First-principles data

BaHf(BO3)2 (#148) by HSE06 → volume 13.1 Å³/atom; vs observed: BaHf(BO3)2 (R3c): volume 13.00 Å³/atom (295 K, diffraction)